At the DFT (PBE) level, a (11$\bar{2}$0)-cut slab of silver (thickness ~7 Å, In replacing the outermost Ag atoms) (remark: doubtful: the k-mesh, or the interpolation on it, may be too coarse) shows a density of states within about 0.2 eV of the Fermi level of 0.358 states/eV per atom.
According to MACE-MPA-0 (machine-learned potential), a (11$\bar{2}$0)-oriented surface of CoPd (R$\bar{3}$m) (6.7-Å-thick slab) has a surface energy of 1.66 J/m².
According to rev-vdW-DF2, a $\mathrm{Pb_{Sb}}$ center in Ge$_2$SbAuTe$_5$ (P3m1) (1 in every 4 substituted) has a lattice constant a of 4.232 Å, a lattice constant c of 16.11 Å, a mean distance from the doped site to its 6 nearest neighbours of 3.188 Å and a change in volume per atom of 0.590 %.
At the PBE+D3 level, the (100) surface of GaAl2P3 (I-4m2) (5.8 Å film) shows an electron affinity of 4.93 eV.
At the DFT (PBE) level, a neutral Si vacancy (site 2 of 2) in SnSi3O8 (Cmmm) (24-atom cell) (remark: doubtful: the moment doesn't fit the electron count, so bands are partly filled on this k-mesh) shows a calculated widest gap near the Fermi level of 3.554 eV and a calculated gap between filled and empty levels of 0.000 eV.
At the DFT (PBEsol) level, MgScGe$_2$ (Amm2) shows a calculated band gap of 0.00 eV.
According to DFT (PBE), a $\mathrm{Va_{Cl}}^{×}$ center in a sheet of Cu$_2$WP$_2$Cl$_2$ (vs. pure elements, 28 atoms/cell) (remark: doubtful: it includes the strain energy of another functional's geometry) has a formation energy of 2.65 eV.
According to DFT (PBEsol), a (001)-oriented surface of PdNi (C2/m) (4.3-Å-thick slab) has a mean distance to the nearest neighbour of 2.448 Å, a distance between the film's outermost nuclei of 2.644 Å and a shortest distance between two atoms of 2.448 Å.
According to DFT (PBEsol), a $\mathrm{Br_{S}}$ center (next to 3 Cd and 1 Zn) in CdZnS$_2$ (P3m1) (1 in every 18 substituted) has a lattice constant a of 3.958 Å, a lattice constant c of 6.605 Å, a mean distance from the doped site to its 4 nearest neighbours of 2.733 Å and a change in volume per atom of 2.188 %.
At the PBE+D3(BJ) level, Cl substituting for Se (site 1 of 3) in SnPtSSe3 (P3m1) (1 in 12) shows a lattice constant a of 3.766 Å, a lattice constant c of 10.65 Å, a mean distance from the doped site to its 3 nearest neighbours of 2.556 Å and a change in volume per atom of -0.109 %.
According to DFT (PBE), MnZnS$_2$ (Cm) has a calculated widest gap near the Fermi level of 1.255 eV and a calculated gap between filled and empty levels of 1.255 eV.
According to DFT (PBEsol), Ca$_2$Ni$_6$P$_5$ (I4/mmm) has a formation energy of -0.85 eV per atom.
At the DFT-LDA level, a sheet of orthorhombic GeS (Pnma) (1 layer) shows a calculated band gap of 1.50 eV. As measured, GeS (Pnma) has a band gap of 1.6 eV (nanostructure, 60 layers, absorption edge).
At the RPBE level, a $\mathrm{Si_{Al}}$ center (4-fold site) in BaIn$_2$Al$_2$ (Imm2) (10% Si-doped) shows a density of states within about 0.4 eV of the Fermi level of 0.305 states/eV per atom.
At the DFT (PBE) level, a $\mathrm{Va_{N}}^{×}$ center (next to 3 Hf and 3 Ti) in Ti$_2$HfCN$_2$ (P3m1) (+2.4% biaxial strain in the (0001) plane, 24-atom supercell) shows a density of states within about 0.4 eV of the Fermi level of 0.335 states/eV per atom.
According to r2SCAN meta-GGA, the (010) surface of CoNiAl5 (Cm) (4.2 Å film) has a work function of 4.33 eV.
At the DFT (PBEsol) level, anti-rutile dititanium nitride (remark: doubtful: it includes the strain energy of another functional's geometry) shows a formation energy of -1.63 eV per atom. In experiments on it, the formation enthalpy is -397.4 kJ/mol (handbook value quoted as experimental).
According to DFT (PBE), a (100)-oriented surface of zirconium titanate (C2) (7.3-Å-thick slab) has an electron affinity of 4.53 eV.
According to MACE-MPA-0 (machine-learned potential), CdCoO2 (R-3m) has a bulk modulus of 153 GPa.
At the PBE+D3(BJ) level, a $\mathrm{P_{S}}$ center (site 3 of 3) in HfZrSe$_3$S$_3$ (Pm) (1 in every 12 substituted) (remark: doubtful: the moment doesn't fit the electron count, so bands are partly filled on this k-mesh) shows a net spin moment of the cell of 0.706 μB and a largest spin moment on one atom of 0.116 μB.
According to WC, a 2D sheet of Bi$_3$SbSe$_4$Te$_2$ has a calculated band gap of 0.90 eV.
At the DFT (PBEsol) level, the (11-20) surface of O3-NaScO2 (R-3m) (6.3 Å film) shows a mean distance to the nearest neighbour of 2.075 Å, a distance between the film's outermost nuclei of 4.783 Å and a shortest distance between two atoms of 1.962 Å.
According to DFT (PBE), a neutral Ge-on-Pd antisite in Pt3PdGe2Si2 (Pm) (32-atom cell, from the pure elements) (remark: doubtful: it includes the strain energy of another functional's geometry) has a formation energy of 2.93 eV.
At the GLLB-SC level, γ-silicon nitride (Fd$\bar{3}$m) shows a calculated widest gap near the Fermi level of 5.787 eV and a calculated gap between filled and empty levels of 5.787 eV. In the lab, it shows a band gap of 4.8 eV (c (cubic)).
According to vdW-DF-C09, Sr2ZrTiO6 (P4mm) has a formation energy of -3.60 eV per atom.
According to DFT (PBE), a (100)-oriented surface of anti-K2NiF4-type Ca$_4$Bi$_2$O (11.7-Å-thick slab) has a work function of 2.65 eV.
At the MACE-MPA-0 (machine-learned potential) level, Ba$_2$ZrSnO$_6$ (P4/mmm) shows a volume of 15.0 Å³ per atom.
At the DFT (PBEsol) level, a (11$\bar{2}$0)-oriented surface of SrAl$_2$Si$_2$ (P$\bar{3}$m1) (4.2-Å-thick slab) shows a calculated band gap of 0.68 eV.
According to DFT (PBEsol), a (110)-oriented surface of hafnium silicate (F$\bar{4}$3m) (11.7-Å-thick slab) has an ionization energy of 5.53 eV.
At the DFT (PBEsol) level, a $\mathrm{P_{S}}$ center (site 2 of 4) in Mg$_6$S$_4$SeTe (P3m1) (1 in every 16 substituted) shows a lattice constant a of 4.102 Å, a lattice constant c of 20.41 Å, a mean distance from the doped site to its 4 nearest neighbours of 2.443 Å and a change in volume per atom of 0.301 %.
At the r2SCAN meta-GGA level, a (010)-cut slab of K$_2$Au$_2$GeSe$_4$ (about 10 Å thick, orientation given in the ordered crystal's axes, with tellurium in place of the outermost selenium) shows an ionization energy of 5.25 eV.
At the DFT (PBE) level, HfZr$_2$SnS$_8$ (C2/m) shows a lattice constant a of 12.78 Å, a lattice constant b of 7.429 Å and a lattice constant c of 7.435 Å.